First-principles data

crystal  symmetry  system  method  remark  highest zone-center phonon [cm-1]  lab value
ZrSi2  Cmcm  +3% uniaxial strain along [100]  DFT (PBEsol)  without LO-TO splitting  435  -
Cu$_{2}$Ni$_{3}$La  P6/mmm  -  DFT (r2SCAN)  without LO-TO splitting  291  -
chalcopyrite zinc tin arsenide  -  -1% (001) biaxial strain  DFT (r2SCAN)  without LO-TO splitting  241  -
ZnNi$_{2}$V  P4/mmm  -  DFT (LDA)  without LO-TO splitting  318  -
GaPdZr$_{2}$  P4/mmm  -  DFT (PBEsol)  without LO-TO splitting  210  -
In$_{4}$SrBaS$_{4}$Se$_{4}$  C222  at p = 4 GPa  hybrid DFT (HSE06)  without LO-TO splitting  368  -
Ag2MgGeS2Te2  Fmm2  -  DFT (r2SCAN)  without LO-TO splitting  320  -
Hg$_{3}$ZnS$_{3}$Te  Pmn2$_{1}$  -  DFT (r2SCAN)  without LO-TO splitting  295  -
Sr2TaNbO7  Cm  -1.5% biaxial strain in the (001) plane  DFT (PBEsol)  without LO-TO splitting  871  -
FeCsF$_{6}$  R-3m  -  WC  without LO-TO splitting  671  -
Ca$_{2}$HgNBi  P4/mmm  -  DFT (r2SCAN)  without LO-TO splitting  376  -
In$_{2}$S (indium(I) sulfide)  Cmcm  -4.5% equibiaxial strain in (001), other strain components zero  DFT (PBEsol)  without LO-TO splitting  224  -
Hg$_{2}$AgBSe$_{4}$  I-4  -0.8% (001) biaxial strain  DFT (PBEsol)  without LO-TO splitting  546  -
V4WOs  Cmmm  -  hybrid DFT (HSE06)  without LO-TO splitting  365  -
PtCd$_{2}$O$_{4}$  Pbam  -  MACE-MPA-0 (machine-learned potential)  without LO-TO splitting  497  -
B2 AuZn  Pm-3m  -  MACE-MPA-0 (machine-learned potential)  without LO-TO splitting  125  -
AlCuNiZr  F-43m  -  DFT (r2SCAN)  without LO-TO splitting  280  -
MoSTe  Cm  -1.5% strain applied along the [010] axis  rVV10  without LO-TO splitting  388  -
CoSi (cobalt monosilicide)  Pnma  -  DFT (PBEsol)  without LO-TO splitting  466  CoSi (P213): highest zone-centre phonon = 420 cm⁻¹ (single crystal, infrared reflectivity)
ordered Mg$_{0.5}$Zn$_{0.5}$Te  I-42d  +0.5% (110) biaxial strain  hybrid DFT (HSE06)  without LO-TO splitting  258  -
Sn$_{2}$CoY  Cmcm  -  MACE-MPA-0 (machine-learned potential)  without LO-TO splitting  193  -
yavapaiite-type HfBaP$_{2}$O$_{8}$  -  -  DFT (r2SCAN)  without LO-TO splitting  1197  -
Pd$_{8}$NbZr$_{3}$  C2/m  -  DFT (r2SCAN)  without LO-TO splitting  202  -
InSbS$_{3}$  C2/m  -0.5% (100) biaxial strain  PET-MAD-S 1.6+D3(BJ) (machine-learned potential)  without LO-TO splitting  327  -